DFT results

AsHf₆MnP (space group P6̄, No. 174) by PBEsol+SOC => computed electronic band gap 0.00 eV
uranium copper arsenide U₂Cu₄As₅ (space group I4/mmm, No. 139) by LDA => computed electronic band gap 0.00 eV
As4Te3 (space group C2/m) by HSE06 => computed electronic band gap 0.00 eV
La₂Pd₆Zn intermetallic (space group P3̄m1, No. 164), (0001) slab, slab thickness = 11.7 Å by HSE06 => computed electronic band gap 0.00 eV
magnesium vanadium iodide Mg₂VI₆ (space group P3̄1m, No. 162), 2D form, number of layers: 1 by HSE06+D3 => computed electronic band gap 4.03 eV
Au8In (space group C2/m), (100) surface, 17.2 Å film by GAM => computed electronic band gap 0.00 eV
lanthanum copper gallium germanide LaCu₂GaGe (space group P4/nmm, No. 129), (100) slab, slab thickness = 6.3 Å by r2SCAN => computed electronic band gap 0.00 eV
Sc2Co3Ge (space group P63/mmc) by r2SCAN => computed electronic band gap 0.00 eV
CaClO₂Y (space group C2/m, No. 12) by r²SCAN+D3(BJ)-ATM => computed electronic band gap 4.71 eV
Pt by HSE06 => computed electronic band gap 0.00 eV; vs observed: band gap = 0 eV (a metal, no gap)
titanium zinc telluride Ti₆ZnTe₂ (space group P6̄2m, No. 189), (101̄0) slab, slab thickness = 12.2 Å by r2SCAN => computed electronic band gap 0.00 eV
rock salt InN (space group Fm3̄m, No. 225) by HSE06 => computed electronic band gap 1.07 eV; vs observed: InN (phase not stated): band gap = 0.7 eV (approximate, revised value)
Ru2CoCu (space group P-6m2) by HSEsol => computed electronic band gap 0.00 eV
titanium aluminum nitride Ti₃AlN (space group R3̄m, No. 166) by HSE06 => computed electronic band gap 0.00 eV
MoNi₂ intermetallic (space group Cmcm, No. 63) by PBEsol => computed electronic band gap 0.00 eV
strontium calcium ruthenium oxide Sr₂CaRuO₆ (space group Fm3̄m, No. 225) by r2SCAN (remark: not the ground state) => computed electronic band gap 0.00 eV
NiAgCu₄Al₂ intermetallic (space group R3m, No. 160), (112̄0) slab, slab thickness = 10.3 Å by HSE06 => computed electronic band gap 0.00 eV
La₅Ag₄Cu intermetallic (space group P4/mmm, No. 123), (110) slab, slab thickness = 5.2 Å by HSE06 => computed electronic band gap 0.00 eV
Ti₈V₄PdAu₃ intermetallic (space group Cm, No. 8) by r2SCAN => computed electronic band gap 0.00 eV
lead tin sulfide Pb₃Sn₂S₅ (space group C2/m, No. 12), (100) slab, slab thickness = 10.6 Å by HSE06 => computed electronic band gap 0.68 eV
hafnium vanadium carbide Hf₂VC₃ (space group P3̄m1, No. 164), (101̄0) slab, slab thickness = 10.9 Å by r2SCAN => computed electronic band gap 0.00 eV
OS₂Yb₂ (space group P2₁/c, No. 14) by PBEsol (remark: 4f levels left out) => computed electronic band gap 2.56 eV
Pt4Ni5 (space group I4/mmm), (100) surface, 7.8 Å film by HSEsol => computed electronic band gap 0.00 eV
AsIrTe, (010) slab, around 12 Å in thickness by evGW0@r²SCAN => computed electronic band gap 1.22 eV
Ba₅Mg intermetallic (space group P4/mmm, No. 123), (110) slab, slab thickness = 6.1 Å by HISS => computed electronic band gap 0.00 eV
calcium tin lead oxide Ca₈SnPbO₁₀ (space group P4, No. 75) by PBEsol => computed electronic band gap 1.99 eV
Ca5Au4Ge (space group P4/mmm), (110) surface, 7.5 Å film by r²SCAN+SOC => computed electronic band gap 0.00 eV
Mo2O2I7Cl (space group P1) by rev-vdW-DF2 => computed electronic band gap 0.00 eV
ZrAuIn intermetallic (space group P6̄2m, No. 189), (101̄0) slab, slab thickness = 12.4 Å by LDA => computed electronic band gap 0.00 eV
potassium lanthanum rhenium nitride K₂LaReN₄ (space group I4̄, No. 82), (100) slab, slab thickness = 15.2 Å by optPBE-vdW => computed electronic band gap 1.54 eV
zinc oxide ZnO by B1WC => computed electronic band gap 2.21 eV; vs observed: band gap = 3.44 eV
(112̄0) CdHg₃S₂Te₂ surface (space group R3m, No. 160), slab thickness = 8.7 Å by HSE06 => computed electronic band gap 1.61 eV